Computed values

We ran DFT-PBEsol on tetragonal Ba2SnTiO6 (#99) ([001]–[100] shear strain: +1.5%) and found that its ΔE vs. the undeformed cell is 0.947 meV per atom and its shear component of the stress tensor is 1.495 GPa.

We ran DFT-PBEsol on trigonal Mn6SSe4Te (#156) (keeping the Zn6SSe4Te lattice) and found that its net spin moment is 2.27 μB per atom.

We ran DFT-PBE on Zn3Ge3As4F4 (Imm2) (on the lattice of Zn3Ge3P4F4) and found that its nearest-neighbor distance averaged over all atoms is 2.204 Å and its ⟨d_NN⟩ (As site, 4-fold coordination) is 2.508 Å.

We ran hybrid DFT (HSE06) on wurtzite AlAs (P63mc) and found that its computed smallest direct gap is 2.535 eV. Experimentally, AlAs (zincblende, F-43m) has a smallest direct gap of 2.95 eV (300 K).

We ran hybrid DFT (HSE06) on a 2D sheet of ScSbSe2Te and found that its computed smallest direct gap is 1.800 eV.

When beta-tin Ge is calculated with DFT-PBE, the average volume per atom is 19.2 Å^3/atom. As measured, Ge (Fd-3m) has a volume of 22.64 Å³/atom (298 K, diffraction).

When monoclinic Cu2NBr (#5) is calculated with DFT-PBEsol (remark: doubtful), the DOS near E_F (about ±0.2 eV) is 0.257 states/eV per atom.

We ran optB88-vdW on tetragonal FeCoPt2 (#123) (remark: doubtful: it includes the strain energy of another functional's geometry) and found that its energy relative to the Cmmm phase is 4.12 meV per atom.

When trigonal KPrH2 (#164) is calculated with DFT-PBE, the net spin moment is 0.66 μB per atom.

We ran WC on orthorhombic CaZrRh2In10 (#47) and found that its DOS near E_F (about ±0.4 eV) is 0.422 states/eV per atom.

When tetragonal PbSiO4 (#119) is calculated with PET-MAD-S 1.6+D3(BJ) (machine-learned potential), the average volume per atom is 12.0 Å^3/atom.

When tetragonal KInHf2O6 (#123) (external pressure of 5 GPa) is calculated with DFT-PBEsol, the average volume per atom is 13.0 Å^3/atom.

When rhombohedral TaNbAs2 (#166) is calculated with optB86b-vdW, the computed bandgap is 0.00 eV.

We ran PET-OMAD-S (machine-learned potential) on InBAs2 (R3m) and found that its average volume per atom is 20.3 Å^3/atom.

We ran DFT-PBEsol on rhombohedral SiC3 (#160) (+0.75% equibiaxial strain in (0001)) and found that its ΔE vs. the undeformed cell is 1.821 meV per atom and its average in-plane stress (σ_xx + σ_yy)/2 (tensile > 0) is 4.889 GPa.

We ran DFT-PBE on orthorhombic MgCuPCl (#25) (external pressure of 3 GPa) and found that its maximum distance from Mg to its first-shell neighbors is 2.450 Å and its volume change is -8.500 %.

We ran rev-vdW-DF2 on MnI2 (P-3m1) (at 8 GPa) (remark: not the ground state) and found that its average volume per atom is 26.7 Å^3/atom.

When wurtzite GaP (P63mc) is calculated with GW (G0W0 from PBE), the computed smallest direct gap is 2.158 eV. Measurements on GaP (wurtzite, P63mc) find a band gap of 2.13 eV (nanostructure, 4 K).

We ran DFT-PBEsol on half-Heusler TiPtGe (F-43m) and found that its harmonic mean of the directional hole effective masses is 0.644 m_e.

We ran DFT-PBEsol on antifluorite Mg2Ge and found that its average volume per atom is 21.5 Å^3/atom.

When hexagonal Al2SeS (#187) (ε_biax = +2.4% in the (0001) plane, all other strains zero) is calculated with PBE+D3(BJ), the nearest-neighbor distance averaged over all atoms is 2.408 Å, the minimum first-shell coordination distance d_min of Al is 2.365 Å and the maximum distance from Al to its first-shell neighbors is 2.571 Å.

When WC-type NbN (#187) (ε_biax = -3.6% in the (10-10) plane, all other strains zero) is calculated with PET-OMat-S (machine-learned potential), the ΔE vs. the undeformed cell is 80.28 meV per atom and the average in-plane stress (σ_xx + σ_yy)/2 (tensile > 0) is -35.13 GPa.

When rhombohedral CsICl2 (#166) is calculated with PBE0@PBE, the computed bandgap is 4.06 eV.

When tetragonal AgZn (#123) is calculated with DFT (LDA), the DOS near E_F (about ±0.2 eV) is 0.228 states/eV per atom.

We ran revTPSS on monoclinic Tl2Ga2SbBi3 (#6) (remark: doubtful: it includes the strain energy of another functional's geometry) and found that its E_f is 0.05 eV per atom.

When orthorhombic TaAl (#65) is calculated with DFT-PBEsol (remark: without LO-TO splitting), the highest Γ-point phonon frequency is 308 cm⁻¹.

We ran PET-OMAD-S (machine-learned potential) on monoclinic GaAlSb2 (#8) (-2% equibiaxial strain in (001)) and found that its average volume per atom is 22.3 Å^3/atom.

When tetragonal Ag2Se (#139) is calculated with DFT-PBE, the wavenumber of the lowest-lying optical phonon at the Brillouin zone centre (negative if imaginary) is 42.91 cm⁻¹.

When orthorhombic TiSi (#65) (+1.5% equibiaxial strain in (001)) is calculated with DFT (LDA) (remark: without LO-TO splitting), the highest Γ-point phonon frequency is 367 cm⁻¹.

We ran PET-OMat-S+D3(BJ) (machine-learned potential) on trigonal WMoS3Te (#156) (+3% equibiaxial strain in (0001)) and found that its average volume per atom is 19.8 Å^3/atom.

When orthorhombic CdZn2O3 (#44) is calculated with PET-MAD-S 1.6 (machine-learned potential), the wavenumber of the lowest-lying optical phonon at the Brillouin zone centre (negative if imaginary) is 79.63 cm⁻¹.

We ran PET-OMat-S (machine-learned potential) on orthorhombic AuGaSTe (#39) and found that its wavenumber of the lowest-lying optical phonon at the Brillouin zone centre (negative if imaginary) is -35.40 cm⁻¹.